DFT results

WSSe (P-3m1) by PBE+D3(BJ) => atomic volume 18.6 A^3/atom
ordered Ba<sub>0.5</sub>Sr<sub>0.5</sub>Hf<sub>0.5</sub>Zr<sub>0.5</sub>O<sub>3</sub> (P4<sub>2</sub>/mmc, No. 131) by PBEsol => atomic volume 14.2 A^3/atom
Ir3AuAlB7 (Pm, No. 6) by PET-OMat-S (machine-learned potential) => atomic volume 10.7 A^3/atom
Ni<sub>3</sub>Sb (Pm-3m, No. 221) by PBEsol => atomic volume 12.5 A^3/atom [lab value: Ni3Sb (Pmmn): volume 13.02 Å³/atom (diffraction)]
stishovite (SiO2) (P42/mnm), +4.5% uniaxial strain along [110] by non-SCC DFTB (tight binding) => atomic volume 7.7 A^3/atom [lab value: unstrained SiO2 (P42/mnm): volume 7.76 Å³/atom (diffraction)]
Ge<sub>2</sub>SbBiTe<sub>5</sub> (P3m1, No. 156) by LDA => atomic volume 28.6 A^3/atom
ordered Hf<sub>0.5</sub>Zr<sub>0.5</sub>O<sub>2</sub> (I4<sub>1</sub>/a, No. 88), uniaxial [001] strain of +1% by r²SCAN => atomic volume 11.2 A^3/atom
ordered Hf<sub>0.5</sub>Zr<sub>0.5</sub>C (P4/mmm, No. 123), uniaxial [001] strain of +1% by SevenNet-0 (machine-learned potential) => atomic volume 13.0 A^3/atom
ordered AlP<sub>0.75</sub>As<sub>0.25</sub> (Amm2, No. 38) by MACE-MPA-0+D3(BJ) (machine-learned potential) => atomic volume 20.7 A^3/atom
SnZnCu<sub>2</sub>S<sub>4</sub> (I-42m, No. 121), uniaxial [001] strain of +0.8% by revPBE+D3(BJ) => atomic volume 19.4 A^3/atom [lab value: unstrained SnZnCu2S4 (I-4): volume 20.02 Å³/atom (293 K, diffraction)]
NiAs-type MnSe (P63/mmc), -1% biaxial strain in the (0001) plane by LDA => atomic volume 17.1 A^3/atom [lab value: unstrained MnSe (P63mc): volume 24.70 Å³/atom (diffraction)]
InZnAlO<sub>4</sub> (R3m, No. 160) by PBEsol => atomic volume 11.2 A^3/atom
Co<sub>5</sub>NaO<sub>3</sub>F<sub>5</sub> (Cm, No. 8), uniaxial [010] strain of +3% by PBE (remark: not the ground state) => atomic volume 11.9 A^3/atom
Ga<sub>2</sub>BAs<sub>3</sub> (Imm2, No. 44), -1% equibiaxial strain in (010) by PBE => atomic volume 19.9 A^3/atom
Ni<sub>2</sub>CoRuSi<sub>8</sub> (R-3m, No. 166), +3.6% equibiaxial strain in (11-20) by GFN1-xTB (tight binding) => atomic volume 15.4 A^3/atom
WTiSi<sub>4</sub> (F222, No. 22), -1.6% equibiaxial strain in (001) by PBE => atomic volume 13.6 A^3/atom
ordered BiTe<sub>0.5</sub>Se<sub>0.5</sub> (P3m1, No. 156), +1% equibiaxial strain in (0001) by PET-OMat-S+D3(BJ) (machine-learned potential) => atomic volume 31.7 A^3/atom
PbGeTi<sub>2</sub>O<sub>6</sub> (I4mm, No. 107), -2% equibiaxial strain in (001) by PET-OMat-S (machine-learned potential) => atomic volume 13.9 A^3/atom
AlGa<sub>6</sub>Sb<sub>7</sub> (Imm2, No. 44), +0.5% equibiaxial strain in (001) by PBEsol => atomic volume 28.8 A^3/atom
R8 Si (R-3) by PET-OMAD-S (machine-learned potential) => atomic volume 17.6 A^3/atom [lab value: Si (Fd-3m): volume 20.02 Å³/atom (298 K, diffraction)]
BiBa<sub>4</sub>AsSb<sub>2</sub>O<sub>12</sub> (I4/mmm, No. 139), uniaxial [001] strain of -1% by PET-MAD-S 1.6 (machine-learned potential) => atomic volume 14.8 A^3/atom
InN (F-43m, No. 216), pressurized to 4.5 GPa by PBEsol => atomic volume 15.0 A^3/atom [lab value: InN (P63mc) at ambient pressure: volume 15.39 Å³/atom (diffraction)]
Ga<sub>2</sub>InN<sub>3</sub> (P3m1, No. 156), -2% equibiaxial strain in (0001) by GFN1-xTB (tight binding) => atomic volume 13.9 A^3/atom
Hf<sub>4</sub>CN<sub>3</sub> (I4/mmm, No. 139), pressurized to 16 GPa by PBEsol => atomic volume 11.0 A^3/atom